Calculations on a sheet of Pt3S2Te2Se2 with PET-MAD-S 1.6 (machine-learned potential) yield a ΔE_mix vs. isostructural 2D Pt3S2Se4 and 2D Pt3S2Te4 of 4.413 meV/atom. Calculations on a H atom occupying an O lattice site (next to 2 Ga and 1 Ta) in wolframite-type gallium tantalate (space group P2/c) (1 in 16) with M05 yield a computed largest energy gap near the Fermi level of 3.625 eV, a computed occupied-unoccupied gap of 2.134 eV, a net spin magnetic moment per cell of 1 Bohr magnetons and a maximum atom-resolved spin moment of 0.560 Bohr magnetons. When undoped GaTaO4 (P2/c) is measured, the band gap is 4.61 eV (powder, diffuse reflectance). Calculations on Mg substituting for Sc (8-fold site) in Sc3Pd4Ag (space group R-3m) (1 in 12) with MS1 yield a near-Fermi-level density of states (DOS, window half-width ≈ 0.4 eV) of 0.550 states/eV per atom. Calculations on the (001) surface plane of monoclinic CoNi2Se4 (space group C2/m) (15.9 Å film) with BEEF-vdW yield a workfunction of 5.45 eV. Calculations on the (11-20) surface of BaRh2In (space group R-3m) (6.9 Å film) with GGA-PBEsol yield a workfunction of 3.49 eV. Calculations on the (101) surface plane of tetragonal Tl2MnCl2Br4 (space group I4/mmm) (22.8 Å film) with GGA-PBEsol yield a maximum atom-resolved spin moment of 2.791 Bohr magnetons. Calculations on orthorhombic SrCaGeS4 (space group Fdd2) with r2SCAN0 yield a computed band gap Eg of 4.23 eV. Calculations on tetragonal ZrNbMo2Cr4C4 (space group I4mm) with r²SCAN yield a speed of sound (shear waves, polycrystal) of 4.519 km s⁻¹ and an elastic-constant Debye temperature TD of 662.3 K. With HSE, we obtain for Mg2Pd3Sn (space group P-3m1) (remark: doubtful: it includes the strain energy of another functional's geometry) a formation enthalpy of -0.86 eV per atom. With GGA-PBEsol, we obtain for a Cu atom occupying a Pt lattice site (site 2 of 3) in tetragonal Sr2Pt4Zn3Al (space group P-4m2) (25% Cu) a near-Fermi-level density of states (DOS, window half-width ≈ 0.4 eV) of 0.416 states/eV per atom. With MS-B86bl, we obtain for Ga substituting for In (site 3 of 3) in ScIn3Al4N8 (space group P3m1) (1 in 9) (remark: doubtful: it includes the strain energy of another functional's geometry) a substitution energy of -1.65 eV. With PET-OMat-S (machine-learned potential), we obtain for a neutral H interstitial in Ti2V8GeSi5 (space group P1) (32-atom cell, from the pure elements) a formation energy E_f of -0.29 eV. With PET-OMat-S (machine-learned potential), we obtain for FeTeO3F (space group P21/c) (remark: not the ground state) an atomic volume of 13.8 Å^3/atom. Measurements on FeTeO3F (P21/c) find a volume of 13.11 Å³/atom (293 K, diffraction). Calculations on Si substituting for Se in wurtzite ZnSe (space group P63mc) (1 in 18) with PBEsol+SOC (remark: doubtful) yield a net spin magnetic moment per cell of 0.257 Bohr magnetons and a maximum atom-resolved spin moment of 0.045 Bohr magnetons. With GGA-PBEsol, we obtain for the (10-10) surface of Mg3Ru2PtSn3 (space group P-62m) (12.9 Å film) a computed band gap Eg of 0.00 eV. Calculations on an In atom occupying a Zn lattice site in monoclinic MgZn2S3 (space group Cm) (1 in 10) with GGA-PBEsol (remark: doubtful: it relaxed to a cell whose proportions differ from the given one's by over 8%) yield a net spin magnetic moment per cell of 0.924 Bohr magnetons and a maximum atom-resolved spin moment of 0.230 Bohr magnetons.